- ordered W0.75Mo0.25O3 (I4mm), -1% biaxial strain in the (110) plane: r2SCAN atomic volume 14 Å³ per atom
- Lu2ScAlO6 (C2/m), -3% uniaxial strain along [010]: MACE-MPA-0 (machine-learned potential) atomic volume 11 Å³ per atom
- AuSi4Sb2 (C2/m): HSE06 atomic volume 21 Å³ per atom
- Sn4Ge4SeSTe6 (Pm), +1% biaxial strain in the (001) plane: HSE06 atomic volume 29 Å³ per atom
- CO2 (P42/mnm), started as P41212: rev-vdW-DF2 atomic volume 14 Å³ per atom [lab value: CO2 (Pa-3): volume 14.82 Å³/atom (150 K, diffraction)]
- Ta2Co2AlSb (I-42d): vdW-DF2 atomic volume 18 Å³ per atom
- Ti5W4Al (P4/mmm): EAM (force field) atomic volume 17 Å³ per atom
- SrPb2SnTe3S (Pm), +2% uniaxial strain along [100]: PBEsol atomic volume 32 Å³ per atom
- CaS2 (calcium disulphide) (P-3m1): vdW-DF-C09 atomic volume 22 Å³ per atom
- HgMg4S5 (I-4): CHGNet 0.3.0 (machine-learned potential) atomic volume 24 Å³ per atom
- H4NiNBr3 (P63): r2SCAN atomic volume 16 Å³ per atom
- ordered Hf0.5Zr0.5V3Ge2 (Amm2), +2.4% biaxial strain in the (001) plane: PBEsol atomic volume 16 Å³ per atom